Calculated properties

Q: What does DFT-LDA give for Te substituting for Sb (next to 2 Al, 1 Ga and 1 In) in AlInGa2Sb4 in Pm (6.25% Te)?
A: The calculated HOMO-LUMO gap is 0.000 eV.

Task: estimate the SevenNet-0 (machine-learned potential) result for Fe4Ni in Fmmm.
Answer: lowest zone-center optical phonon frequency (negative if imaginary) 50.34 cm-1

Q: What does DFT (PBEsol) give for a (11-20)-oriented Al2NP surface in R3m, No. 160 (5.2 Å film)?
A: The specific surface energy is 0.9 J m-2.

Task: estimate the r2SCAN meta-GGA result for In2Ga3P2Sb3 in Imm2, No. 44.
Answer: volume 27 Å^3/atom

Task: estimate the LAK result for trigonal Te in P3_221, No. 154 (remark: doubtful: it relaxed to a cell whose proportions differ from the given one's by over 8%).
Answer: volume 42 Å^3/atom
As measured, it has a volume of 33.99 Å³/atom (diffraction).

Q: What does r2SCAN meta-GGA give for a neutral vacant S site in pyrite-type RuS2 in Pa-3, No. 205 (24-atom cell)?
A: The average outward relaxation of the first-neighbor shell around the defect is -0.008 Å and the largest atomic shift in the host crystal is 0.296 Å.

Task: estimate the PBE+D3(BJ) result for tantalum niobium tungsten sulfide (TaNbW2S8) in Imm2, No. 44.
Answer: unit-cell parameter a 3.224 Å, cell parameter along the b axis 24.02 Å and c lattice constant 5.591 Å

Q: What does DFT (PBEsol) give for hafnium tantalum tungsten carbide (HfTa2W3C6) in Pm, No. 6?
A: The mean density of states in a window of roughly ±0.4 eV centred on EF is 0.359 states/eV per atom.

Q: What does DFT-LDA give for copper hafnium titanium antimonide (CuHfTiSb3) in Pmm2, No. 25?
A: The mean density of states in a window of roughly ±0.4 eV centred on EF is 0.616 states/eV per atom.

Q: What does DFT (PBEsol) give for the (010) surface of MgSb2 in P21/m (8.1 Å film)?
A: The mean density of states in a window of roughly ±0.2 eV centred on EF is 0.313 states/eV per atom.

Q: What does DFT (PBEsol) give for a neutral Cs vacancy in Cs2FCl in R-3m (under -1.2% of biaxial strain in the (0001) plane (on the ordered crystal's own axes), 28-atom cell)?
A: The average outward relaxation of the first-neighbor shell around the defect is 0.269 Å and the largest atomic shift in the host crystal is 0.352 Å.

Q: What does HSE06 hybrid DFT give for the (111) surface of vacancy-ordered double perovskite Cs2TeCl6 in Fm-3m (18.1 Å film)?
A: The calculated Eg^dir is 3.634 eV.

Q: What does r2SCAN meta-GGA give for Al replacing Sn in SnSi3Ge4 in P-43m, No. 215 (1 in 4)?
A: The calculated widest DOS gap near the Fermi level EF is 0.550 eV and the calculated HOMO-LUMO gap is 0.000 eV.

Task: estimate the SevenNet-0 (machine-learned potential) result for magnesium zinc oxide (MgZn3O4) in Imm2, No. 44.
Answer: heat of formation -1.7 eV atom⁻¹

Q: What does DFT (PBE) give for lithium silver sulfide (LiAgS) in I4/mmm, No. 139?
A: The average electron effective mass is 0.36 mₑ.

Task: estimate the GFN1-xTB (tight binding) result for zinc-blende BP in F-43m, No. 216.
Answer: VRH shear modulus G 135.0 GPa, Young's modulus (Voigt–Reuss–Hill average) 317.3 GPa, elastic stiffness constant C11 304.5 GPa, elastic stiffness constant C12 92.03 GPa and elastic stiffness constant C44 158.4 GPa
Measurements on BP (F-43m) find a shear modulus of 136 GPa, a Young's modulus of 362 GPa (polycrystal, nanoindentation), a C11 of 315 GPa (293 K), a C12 of 100 GPa (zincblende, 298 K, Brillouin scattering) and a C44 of 160 GPa (293 K).